Calculated properties

Formula & Symmetry & System & Method & Remark & net spin moment [μB per atom] & experiment \\
\hline
hexagonal GdHgGa & P6_3/mmc, hexagonal & +1% uniaxial strain along [1-100] & PBEsol & - & 2.47 & - \\
cubic TiReCo4 & F-43m, cubic & - & r²SCAN & - & 1.20 & - \\
tetragonal UMn2Ge2 & I4/mmm, tetragonal & - & AM05 & - & 1.14 & net moment 1.2 μB/atom (roughly, at a low temperature, by pulsed-field magnetisation, on a single crystal) \\
orthorhombic Ni2Co5Cu & Cmmm, orthorhombic & - & r²SCAN & - & 1.32 & - \\
monoclinic FeTaNbO6 & Cm, monoclinic & spins parallel & PBEsol+U & - & 0.44 & - \\
orthorhombic CoFe & Cmme, orthorhombic & - & revTPSS & - & 2.15 & CoFe (Pm-3m): saturation moment per atom 2.42 μB (ordered alloy) \\
TiCoPtAl & F-43m & - & PBEsol & - & 0.39 & - \\
tetragonal UAuSb2 & P4/nmm, tetragonal & +3% biaxial strain in the (001) plane & r2SCAN+SOC & - & 0.00 & unstrained UAuSb2 (P4/nmm): saturation moment per atom 0.2 μB (1.9 K, spontaneous magnetization) \\
rhombohedral NpB2C & R-3m, rhombohedral & - & HSE06 & - & 0.81 & - \\
trigonal WVSTe3 & P3m1, trigonal & spins alternating (0001) planes & rev-vdW-DF2 & - & 0.01 & - \\
tetragonal CaCrCoC2 & I-4m2, tetragonal & spins parallel & PBEsol & doubtful & 0.07 & - \\
Fe3GaCd2 & P4/mmm & - & HSE06 & doubtful: the cells may differ in a second way, such as a distortion that only some of them made, so their differences needn't come from the stated change & 1.42 & - \\
monoclinic Cd2IrO4 & P2/m, monoclinic & on the lattice of Mn2IrO4 & SCAN+rVV10 & - & 0.00 & - \\
orthorhombic PtCo5Al6 & Cmmm, orthorhombic & at 2 GPa & r²SCAN & - & 0.20 & - \\
orthorhombic Co3AlCu3 & Imm2, orthorhombic & - & LDA & - & 0.58 & - \\
tetragonal Pd6NiBi & P4/mmm, tetragonal & +2% uniaxial strain along [001], other dimensions held & LDA & - & 0.13 & - \\